Calculated properties

Compound, Space group, experimental value, Theory, Remark, Result
monoclinic AcTl5Se4, No. 12, -, r²SCAN+rVV10, -, per-atom electron population of the occupied Se(4p) states 4.5; mean energy of the filled selenium 4p states measured from the valence band edge -1.83 eV
triclinic C10H9N3O2, No. 2, "volume 9.86 Å³/atom (100 K, diffraction)", r²SCAN+rVV10, -, volume per atom 9 Å^3/atom
CdAs2O6, P-31m, -, r²SCAN, -, principal component of the electric field gradient at the oxygen site -12.5 ×10²¹ V/m²; η of the EFG at O 0.62; modulus of the oxygen nuclear quadrupole coupling e²Qq/h 7.74 MHz; highest zero-field quadrupole resonance frequency of the O nuclei 2.18 MHz
Y3Cu4Sn4, Immm, -, r²SCAN, -, volume per atom 21 Å^3/atom
rhombohedral NpPr3Rb4S8, No. 166, -, r²SCAN+rVV10, -, absolute local spin moment on Np with SOC included and 4f moments omitted 3.55 μB; total spin moment without the 4f contribution (with SOC) 3.87 μB per formula unit
orthorhombic AlCu6Ge, No. 25, -, r²SCAN, -, per-atom electron population of the occupied Ge(4p) states 3.4; centroid of the occupied Ge 4p PDOS (EF = 0) -4.39 eV
orthorhombic Ni3La4Si, No. 25, -, r²SCAN, -, formation enthalpy -0.4 eV atom⁻¹
tetragonal Al2AuAgLa, No. 119, -, r²SCAN, -, shear modulus of elasticity 34.6 GPa; Young's modulus of elasticity 91.9 GPa; ν 0.33; calculated density 7.78 g cm⁻³; bulk modulus of elasticity 89.3 GPa; AU 0.31
ScTaO4, Pnc2, -, r²SCAN, -, principal component of the electric field gradient at the scandium site -2.78 ×10²¹ V/m²; η of the EFG at Sc 0.25; modulus of the scandium nuclear quadrupole coupling e²Qq/h 14.8 MHz; highest zero-field quadrupole resonance frequency of the Sc nuclei 3.14 MHz; principal component of the electric field gradient at the tantalum site -25.6 ×10²¹ V/m²; η of the EFG at Ta 0.73
anatase-type zirconium(IV) oxide, -, -, r²SCAN, -, per-atom electron population of the occupied Zr(4d) states 1.7; mean energy of the filled zirconium 4d states measured from the valence band edge -2.68 eV; per-atom electron population of the occupied O(2p) states 4.9; mean energy of the filled oxygen 2p states measured from the valence band edge -1.68 eV
monoclinic MnCuSrTe3, No. 11, -, r²SCAN+rVV10, -, total magnetic moment per atom 0.7 μB/atom
rhombohedral Zn9Zr2La, No. 166, -, r²SCAN, -, shear modulus of elasticity 55.8 GPa; Young's modulus of elasticity 140 GPa; ν 0.26; calculated density 7.36 g cm⁻³; bulk modulus of elasticity 97.0 GPa; AU 0.07
tetragonal Rh2PrSi2, No. 139, -, r²SCAN, -, imaginary part of the dielectric constant due to interband transitions at 3 eV 12; imaginary part of the dielectric constant due to interband transitions at 5 eV 7.7
hexagonal TlZnDy, No. 194, -, r²SCAN, -, formation enthalpy -0.4 eV atom⁻¹
rhombohedral Ga3MnNa3O8, No. 166, -, r²SCAN+U, -, effective mass of electrons 1.70 m_0
Co3GaC, Pm-3m, -, r²SCAN, -, bulk modulus B0 220 GPa
monoclinic palladium diselenide, -, -, r²SCAN, -, mean Bader effective charge QB of Pd 0.21 e; mean Bader effective charge QB of Se -0.10 e
trigonal SnRb2Sb2Se6, No. 147, -, r²SCAN+rVV10, -, per-atom electron population of the occupied Rb(4p) states 6.0; mean energy of the filled rubidium 4p states measured from the valence band edge -10.78 eV; per-atom electron population of the occupied Sn(5s) states 1.3; mean energy of the filled tin 5s states measured from the valence band edge -7.63 eV; per-atom electron population of the occupied Sn(5p) states 2.0; per-atom electron population of the occupied Sb(5s) states 1.8
trigonal Zn2SrP2, No. 164, -, r²SCAN, -, average Bader volume per Sr atom 18.4 Å^3; average Bader volume per Zn atom 14.4 Å^3; average Bader volume per P atom 27.6 Å^3
Mg2Pt2Al3, C2/m, -, r²SCAN, -, elastic stiffness C44 89.0 GPa; elastic stiffness C55 57.2 GPa; elastic stiffness C66 48.2 GPa; elastic stiffness C15 1.1 GPa; elastic stiffness C25 -1.1 GPa; elastic stiffness C35 47.5 GPa
monoclinic BiHoLi2S4, No. 10, -, r²SCAN, 4f levels left out, calculated bandgap 2.4 eV
tetragonal GaTlK2O4, No. 82, -, r²SCAN, -, mean Bader effective charge QB of K 0.84 e; mean Bader effective charge QB of Tl 1.44 e; mean Bader effective charge QB of Ga 1.87 e; mean Bader effective charge QB of O -1.25 e
AgHg4F10, C2/m, -, r²SCAN, -, b-axis hole effective mass 1.5 m_0
orthorhombic Rh5Gd2B4, No. 69, -, r²SCAN, -, total magnetic moment per atom 1.3 μB/atom